Simulation summary

| Formula | Space group | Functional | G-modulus [GPa] | Young's modulus of elasticity [GPa] | expt. |
|---|---|---|---|---|---|
| Sc2C | R-3m | DFT (r2SCAN) | 49 | 123 | - |
| Cs12FeIr3F28 | Immm | DFT (r2SCAN) | 9 | 23 | - |
| BiMoO4 | P21/c | r²SCAN+rVV10 | 45 | 115 | - |
| Y4CN | Imma | DFT (r2SCAN) | 46 | 116 | - |
| rock salt NbN | - | DFT (r2SCAN) | 131 | 347 | shear modulus = 165 GPa (Voigt average of elastic constants measured by neutron scattering), Young's modulus = 360 GPa (cubic, 298 K) |
| BaSm2Mo4O16 | C2/c | DFT (r2SCAN) | 29 | 74 | - |
| ZrFe6Ge6 | P6/mmm | DFT (r2SCAN) | 89 | 222 | - |
| ScNi6Zn6 | Immm | DFT (r2SCAN) | 60 | 159 | - |
| AgBiO2 | P21/m | DFT (r2SCAN) | 17 | 45 | - |
| CsYMo2O8 | P2/c | DFT (r2SCAN) | 16 | 41 | - |
| MnSnTeO6 | P321 | DFT (r2SCAN) | 65 | 172 | - |
| SrNi2Zn | Pmma | DFT (r2SCAN) | 35 | 88 | - |